## GaCuLa4 in P4/mmm, #123
rev-vdW-DF2 results
theoretical Eg: 0.00 eV

## ordered Hf0.5Ti0.5Nb3 in Cmmm, #65
DFT-HSE06 results
theoretical Eg: 0.00 eV

## In4AuCu in P4/mmm, #123
DFT-r2SCAN results
theoretical Eg: 0.00 eV

## TiTaB4 in Pmmm, #47, periodic 1/1 multilayer
rSCAN results
theoretical Eg: 0.00 eV

## Na2PdH6 in Fm-3m, +2% uniaxial strain along [001]
DD-r2SCANH results
theoretical Eg: 5.06 eV

## MgCdTe2 in R3m
DFT (LDA) results
theoretical Eg: 1.08 eV

## monoclinic BiBa2SbO6, under uniaxial strain of +3% in the [100] direction
DFT-PBEsol results
theoretical Eg: 1.64 eV

## MgKCsSe2 in I-4m2, #119
DFT-HSE06 results
theoretical Eg: 2.40 eV

## NiCoLa2O6 in R-3, #148
DFT-r2SCAN results
theoretical Eg: 0.45 eV

## FeYSi2 in C2/m, #12
r2SCAN+rVV10 results
theoretical Eg: 0.00 eV

## PbS2 in Pnnm
vdW-DF2 results
theoretical Eg: 0.76 eV

## NiIrZrCd in F-43m, #216
DFT (LDA) results
theoretical Eg: 0.00 eV

## PdAuCa2 in P4/mmm, #123
DFT-HSE06 results
theoretical Eg: 0.00 eV

## SnZnPAs in R3m, #160
DFT-HSE06 results
theoretical Eg: 0.55 eV

## ordered Mg0.5Zn0.5O in P-4m2, #115, +2% biaxial strain in (001), no Poisson relaxation
HLE17 results
theoretical Eg: 3.14 eV
expt.: Mg0.5Zn0.5O (alloy, P63mc): band gap 4.5 eV (film)

## hexagonal close-packed zirconium
DFT-HSE06 results
theoretical Eg: 0.00 eV
expt.: band gap 0 eV (a metal, no gap)

## ordered Sc0.25Al0.75N in R3m, #160
DFT-HSE06 results
theoretical Eg: 4.19 eV

## Al3PAsSb in C2221, #20, at p = 3 GPa
DD-RSH-CAM results
theoretical Eg: 1.78 eV

## B7NAs6 in I-4m2, #119, in the B7NP6 lattice
DFT-HSE06 results
theoretical Eg: 0.56 eV

## PbIn2Br2I2 in C2/m, #12
r2SCANh results
theoretical Eg: 2.32 eV

## InSc2Y3N6 in P4/mmm, #123
DFT-HSE06 results
theoretical Eg: 1.22 eV

## ZrRuTe in F-43m
WC results
theoretical Eg: 1.04 eV

## LiAg3Sr4As4 in I-42m
DFT-r2SCAN results
theoretical Eg: 0.47 eV

## ZnCu3W2 in P4/mmm, #123
DFT-HSE06 results
theoretical Eg: 0.00 eV